Formula & Symmetry & System & Functional & Remark & Result & measured \\
\hline
Rb$_{2}$SBr$_{6}$ & Fm-3m & - & DFT-r2SCAN & - & formation enthalpy -1.05 eV atom⁻¹ & - \\
Nb2Mn3Sn & R-3m & - & BLYP & - & cell volume per atom 15.8 A^3/atom & - \\
InCl$_{2}$Br & C2/m & - & HSE06+D3 & - & cell volume per atom 29.2 A^3/atom & - \\
ordered Mn$_{2}$Ga$_{0.5}$Al$_{0.5}$ & Cmmm & -1.2% (001) biaxial strain & SCAN+rVV10 & - & density of states within about 0.2 eV of the Fermi energy 0.995 states/eV per atom & - \\
ordered ThSi$_{0.25}$Ge$_{0.75}$Se & C2/m & - & DFT-PBEsol & - & formation enthalpy -1.30 eV atom⁻¹ & - \\
ordered Zr$_{0.75}$Ti$_{0.25}$S$_{2}$ & R-3m & - & optB88-vdW & - & calculated min. direct gap 0.459 eV & - \\
Sn$_{3}$SeS$_{5}$ & R3 & -0.75% uniaxial strain parallel to [11-20] & r²SCAN+D3(BJ) & - & minimum optical phonon frequency ω$_{min}$ at the Γ point (imaginary modes negative) 73.34 cm-1 & - \\
Ba$_{2}$AlInO$_{5}$ & Fmm2 & - & PBEsol+D3(BJ) & doubtful: it includes the strain energy of another functional's geometry & alloy formation enthalpy from the I-42m parent compounds Ba$_{2}$In$_{2}$O$_{5}$ and Ba$_{2}$Al$_{2}$O$_{5}$ -11.81 meV per atom & - \\
Ga$_{2}$NSb & Pmc2$_{1}$ & under an applied pressure of 6 GPa & DFT-r2SCAN & - & density of states within about 0.2 eV of the Fermi energy 0.164 states/eV per atom & - \\
V$_{6}$SnSb & Pm-3 & - & HSEsol+SOC & - & density of states within about 0.2 eV of the Fermi energy 0.469 states/eV per atom & - \\
ZnMoO$_{4}$ & P2/c & +3% uniaxial deformation along [001], cell otherwise fixed & r²SCAN+D3(BJ)-ATM & - & calculated min. direct gap 2.545 eV & unstrained ZnMoO4 (P2/c): band gap = 3.17 eV (powder, diffuse reflectance) \\
Cd$_{6}$SSe$_{4}$Te & P3m1 & - & mTASK & - & average electron effective mass 0.16 m_0 & - \\
SrInClBr2 & P21/m & +1.2% biaxial strain in the (001) plane & HSE12s & - & calculated electronic band gap 3.64 eV & - \\
ordered ZnS$_{0.25}$Se$_{0.75}$ & P3m1 & -1.5% (0001) biaxial strain & evGW@r²SCAN & - & calculated electronic band gap 3.09 eV & - \\
B3As2Sb & Imm2 & -1.2% biaxial strain in the (010) plane & DFT-r2SCAN & - & lattice parameter a 3.452 Å; length of lattice vector b 10.52 Å; c-axis length 4.890 Å; density 5.686 g/cc; ⟨d$_{NN}$⟩ 2.090 Å; shortest bond length from B to its first coordination sphere 2.066 Å & - \\
Ge$_{2}$PtS$_{2}$Te & P3m1 & - & DFT-PBEsol & without LO-TO splitting & highest-frequency Γ mode without LO–TO splitting 231 cm-1 & - \\
SrAlSn & P-6m2 & - & DFT-r2SCAN & - & cell volume per atom 29.3 A^3/atom & - \\
CsZnSb & F-43m & - & r²SCAN+D3(BJ) & - & formation enthalpy 0.05 eV atom⁻¹ & - \\
Ag$_{4}$SnSb & P4/mmm & - & DFT (LDA) & - & density of states within about 0.2 eV of the Fermi energy 0.354 states/eV per atom & - \\
VW & P4/nmm & - & DFT-HSE06 & - & formation enthalpy -0.07 eV atom⁻¹ & - \\
LuAgF$_{4}$ & P4/mmm & - & DFT-HSE06 & - & calculated electronic band gap 4.60 eV & - \\
Sc2InAlN4 & C2/m & -0.8% uniaxial strain along [100] & PET-MAD-S 1.6 (machine-learned potential) & - & cell volume per atom 10.8 A^3/atom & - \\
SrCO$_{3}$ & R3m & - & mBJ & doubtful & harmonic average of the effective mass of holes over crystal directions 2.574 m_0 & - \\
ordered KNa$_{0.5}$Li$_{0.5}$Te$_{0.5}$Se$_{0.5}$ & I2$_{1}$2$_{1}$2$_{1}$ & - & r²SCAN+D4 & doubtful: it includes the strain energy of another functional's geometry & formation enthalpy -1.25 eV atom⁻¹ & - \\
LaPtCu$_{4}$ & P-6m2 & - & DFT-r2SCAN & - & bulk resistivity at room temperature 19.7 μΩ·cm & - \\
Cs2SnCl2I2 & I4/mmm & +1.6% biaxial strain in the (100) plane, other dimensions held & DFT-PBEsol & - & calculated min. direct gap 1.372 eV & unstrained Cs2SnCl2I2 (I4/mmm): optical gap = 2.62 eV (powder, diffuse reflectance) \\
Rb3BAs2 & C2/c & - & DFT-r2SCAN & - & ε(0) 8.3 & - \\
SrNiP & P-6m2 & in the SrPtP lattice & AM05 & doubtful & maximum atom-resolved spin moment 0.000 μB & - \\
ordered In$_{0.5}$Ga$_{0.5}$S & P2$_{1}$/m & - & TASK & - & average electron effective mass 0.62 m_0 & - \\
LaRu2Si2N & I4/mmm & - & r²SCAN-L & - & density of states within about 0.2 eV of the Fermi energy 0.270 states/eV per atom & - \\
YScN$_{2}$ & Pmmn & - & DFT-PBEsol & without LO-TO splitting & highest-frequency Γ mode without LO–TO splitting 575 cm-1 & - \\
Rh$_{3}$AgGa$_{2}$ & P2/m & - & SevenNet-l3i5 (machine-learned potential) & - & compression modulus 173 GPa & - \\